At the HSE06 level, CoNiAg14 in Cmmm shows a net magnetization of 0.1 μ_B/atom. According to SevenNet-0 (machine-learned potential), monoclinic ordered NbAs0.5P0.5 in Cm, monoclinic has a mean atomic volume of 17 A^3/atom. According to SevenNet-l3i5 (machine-learned potential), InGa4As4Sb in Cm has a frequency of the lowest Γ-point optical mode (negative values denote imaginary frequencies) of 54.83 1/cm. According to rVV10, monoclinic C18H15NO2 in P21, monoclinic (remark: doubtful: the cell isn't fully relaxed) has a mean atomic volume of 9 A^3/atom. Measurements on it find a volume of 9.53 Å³/atom (193 K, diffraction). At the PET-OMAD-S (machine-learned potential) level, MgCdCu3Sn in P63mc (remark: without LO-TO splitting) shows a highest phonon wavenumber at q = 0 (without LO–TO splitting) of 265 1/cm. At the PBE0 level, SeO2 in P42/mbc (-1.2% uniaxial strain along [100]) shows a strong-absorption onset (α = 10 μm⁻¹) of 6.165 eV, a reflectivity at 589 nm of 10.36 %, an index of refraction at 589 nm of 1.950, a k at 589 nm of 0.000, an index of refraction at 193 nm of 2.907 and a k at 193 nm of 0.427. Experimentally, unstrained SeO2 (P42/mbc) has a refractive index of 1.76 (at 589 nm). At the HSE06 level, AuIF6 in Fm-3m shows a calculated smallest direct gap of 2.726 eV and a directionally averaged hole effective mass (harmonic mean) of 0.474 m_e. At the PBEsol level, rhombohedral Ti2Cr2C3 in R-3m, rhombohedral shows a mean atomic volume of 10 A^3/atom. According to r2SCAN, CuAl6 in C2/m (at 5 GPa) has a D(E) averaged from about 0.2 eV below to about 0.2 eV above EF of 0.301 states/eV per atom. According to LDA, trigonal Hf4NbS8Te2 in P3m1, trigonal (+2% strain along the [11-20] axis, no transverse cell relaxation) has a D(E) averaged from about 0.4 eV below to about 0.4 eV above EF of 0.305 states/eV per atom. At the PET-OMat-S (machine-learned potential) level, trigonal CsSnPBr6 in P312, trigonal shows a formation energy from the elements of -0.9 eV/atom. According to r²SCAN+rVV10, BaIr2BAs in I4mm (+5.4% shear strain between [110] and [001]) has a calculated Eg of 0.0 eV.